## CaZrO3 (calcium zirconate) (space group #161)
r2SCAN results
atomic volume: 13.2 A^3/atom
experimental value: CaZrO3 (Pm-3m): volume = 12.99 Å³/atom (diffraction)